SevenNet-l3i5 (machine-learned potential) gives MgZrIrRh [F-43m] (on the lattice of MgTiIrRh) (remark: without LO-TO splitting) an ω_max(Γ) of 318 cm-1.

DFT-PBEsol gives MgHfIrIn [No. 216] (remark: without LO-TO splitting) an ω_max(Γ) of 291 cm-1.

r2SCAN+D3(BJ)-ATM predicts that MgAl2O4 [No. 63] (+1% uniaxial strain parallel to [001]) (remark: without LO-TO splitting) has an ω_max(Γ) of 799 cm-1. When unstrained MgAl2O4 (cubic spinel, Fd-3m) is measured, the highest zone-centre phonon is 768 cm⁻¹ (single crystal, confocal Raman).

DFT (r2SCAN) gives LaTi2Ga2 [No. 139] (remark: without LO-TO splitting) an ω_max(Γ) of 225 cm-1.

DFT-PBEsol predicts that ordered ScNbSn0.75Ge0.25 [No. 107] (remark: without LO-TO splitting) has an ω_max(Γ) of 253 cm-1.

PET-OMat-S (machine-learned potential) predicts that In7P4As2Sb [R3m] (remark: without LO-TO splitting) has an ω_max(Γ) of 306 cm-1.

DFT (r2SCAN) gives B2 CoHf (remark: not the ground state; without LO-TO splitting) an ω_max(Γ) of 181 cm-1.

MEAM (force field) predicts that C15 TiCo2 [Fd-3m] (remark: without LO-TO splitting) has an ω_max(Γ) of 395 cm-1.

DFT (r2SCAN) gives B5N3PAs [No. 44] (+1.5% shear deformation between [001] and [100]) (remark: without LO-TO splitting) an ω_max(Γ) of 1040 cm-1.

vdW-DF2 predicts that RbLi2As [No. 166] (remark: without LO-TO splitting) has an ω_max(Γ) of 400 cm-1.

DFT (r2SCAN) gives Pt3Pd [No. 139] (biaxially strained by +3% in the (001) plane, cell otherwise fixed) (remark: without LO-TO splitting) an ω_max(Γ) of 172 cm-1.

HSE12s predicts that Sc2CrAuC [P4/mmm] (at 4 GPa) (remark: without LO-TO splitting) has an ω_max(Γ) of 762 cm-1.